{"formula": "CuInO2", "sg": "P4mm", "xc": "PBE", "volume [Å³/atom]": 13.2, "experiment": "CuInO2 (R-3m): volume = 13.60 Å³/atom (diffraction)"}
{"formula": "NiTi₂ intermetallic", "sg": "Fm3̄m", "xc": "AM05", "volume [Å³/atom]": 15.9, "experiment": "NiTi2 (Fd-3m): volume = 14.94 Å³/atom (diffraction)"}
{"formula": "alpha-Ga₂O₃", "case": "at 6 GPa", "xc": "PBEsol", "volume [Å³/atom]": 9.4, "experiment": "Ga2O3 (C2/m) at ambient pressure: volume = 10.44 Å³/atom (273 K, diffraction)"}
{"formula": "tetragonal Cu₂CdGeSe₄", "case": "ε_biax = -1.2% in the (001) plane", "xc": "PBEsol+U", "volume [Å³/atom]": 22.5}
{"formula": "Ti₂Cd intermetallic", "sg": "I4/mmm", "xc": "PET-OMAD-S (machine-learned potential)", "volume [Å³/atom]": 17.6, "experiment": "volume = 18.36 Å³/atom (diffraction)"}
{"formula": "fluorite-type LuH₂", "xc": "r2SCAN", "volume [Å³/atom]": 10.4, "experiment": "volume = 10.62 Å³/atom (diffraction)"}
{"formula": "cadmium chloride (CdCl₂)", "sg": "R3̄m", "xc": "rVV10", "volume [Å³/atom]": 25.3, "experiment": "volume = 24.94 Å³/atom (diffraction)"}
{"formula": "WMo intermetallic", "sg": "Cmmm", "case": "ε_biax = +1.6% in the (100) plane", "xc": "CHGNet 0.3.0 (machine-learned potential)", "volume [Å³/atom]": 16.2}
{"formula": "zirconium tin sulfide (ZrSnS₄)", "sg": "P3̄m1", "xc": "r2SCAN+rVV10", "volume [Å³/atom]": 22.9}
{"formula": "PtPd₃CuAl₃ intermetallic", "sg": "P4mm", "case": "ε_biax = -1.2% in the (100) plane", "xc": "SevenNet-0 (machine-learned potential)", "volume [Å³/atom]": 14.3}
{"formula": "PtPdGe", "sg": "P-62m", "xc": "PBE", "volume [Å³/atom]": 15.7}
{"formula": "PbZn₃Se₂Te₂", "sg": "Pm", "xc": "SevenNet-l3i5 (machine-learned potential)", "volume [Å³/atom]": 29.6}
{"formula": "bismuth vanadium telluride (BiVTe₄)", "sg": "P2/m", "case": "ε_biax = -3.6% in the (001) plane", "xc": "PBEsol", "volume [Å³/atom]": 27.3}
{"formula": "Lu₄Co₇Ni₃Ga₄ intermetallic", "sg": "R3̄m", "xc": "PBE", "volume [Å³/atom]": 14.6}
{"formula": "lanthanum scandium aluminum oxide (La₂ScAlO₆)", "sg": "P4/mmm", "case": "at 8 GPa", "xc": "r2SCAN", "volume [Å³/atom]": 11.6}
{"formula": "NiCu₃ intermetallic", "sg": "I4/mmm", "xc": "PBE", "volume [Å³/atom]": 11.7}